Calculated properties

Crystal  Symmetry  System  Method  Remark  Result  experimental value
CHfSiTi  Pmn2₁, No. 31  -2.4% biaxial strain in the (001) plane  SCAN  -  electronic density of states near the Fermi level (within about 0.2 eV) 0.349 states/eV per atom; strain energy Es 18.62 meV/atom; mean in-plane stress σ∥ (positive = tensile) -9.365 GPa  -
Bi₂CaMn  P4/nmm, No. 129  -  PW91  not the ground state  electronic density of states near the Fermi level (within about 0.2 eV) 0.665 states/eV per atom; spin polarization ratio near the Fermi energy -9.92 %; max. atomic spin moment ms 3.420 Bohr magnetons  ordered moment 3.73 μB (for Mn, at 10 K, by neutron diffraction, on a powder)
GaSb  P4/mmm  -  PBE  -  electronic density of states near the Fermi level (within about 0.2 eV) 0.473 states/eV per atom  -
Ge₂Ni₃Pt₃Si  Pm, No. 6  -4.5% biaxial strain in the (001) plane  PBE  -  electronic density of states near the Fermi level (within about 0.2 eV) 0.257 states/eV per atom  -
TiS2  P-3m1  +1.5% biaxial strain in the (0001) plane  PBEsol  doubtful  electronic density of states near the Fermi level (within about 0.2 eV) 0.172 states/eV per atom  -
Co₄GeMn₂Sb  R-3m, No. 166  -1% biaxial strain in the (0001) plane  PBE  -  electronic density of states near the Fermi level (within about 0.2 eV) 0.258 states/eV per atom; spin polarization ratio near the Fermi energy 83.38 %; max. atomic spin moment ms 3.449 Bohr magnetons  -
O₆RuSr₂Zr  I4/m, No. 87  -  optB88-vdW  -  electronic density of states near the Fermi level (within about 0.2 eV) 0.270 states/eV per atom; spin polarization ratio near the Fermi energy -94.84 %; max. atomic spin moment ms 1.397 Bohr magnetons  -
C₂MoWZr  R3m, No. 160  -  PBE  -  electronic density of states near the Fermi level (within about 0.2 eV) 0.670 states/eV per atom; unscreened plasma energy averaged over polarisation directions 4.702 eV; bare in-plane plasma frequency ωp,ab 4.775 eV; intraband plasma frequency ωp (E ∥ c) 4.552 eV; direction-averaged resistivity scaling figure of merit (ρ0λ) 9.534 10⁻¹⁶ Ω m²; ab-plane ρ × λ 9.112 10⁻¹⁶ Ω m²  -
CuNiTiZn  P4mm, No. 99  -  PW91  -  electronic density of states near the Fermi level (within about 0.2 eV) 0.737 states/eV per atom; ⟨vF⟩ 3.050 10⁵ m/s  -
S₆Sn₂V  -  2D sheet, +2% biaxial strain in its plane  LDA  -  electronic density of states near the Fermi level (within about 0.2 eV) 0.465 states/eV per atom; spin polarization ratio near the Fermi energy 59.86 %; max. atomic spin moment ms 0.676 Bohr magnetons  -
Au2Ga5  I4/mmm  at 8 GPa  PBE  -  electronic density of states near the Fermi level (within about 0.2 eV) 0.339 states/eV per atom  -
C₂NbSi  P3m1, No. 156  -  PBE  -  electronic density of states near the Fermi level (within about 0.2 eV) 0.242 states/eV per atom  -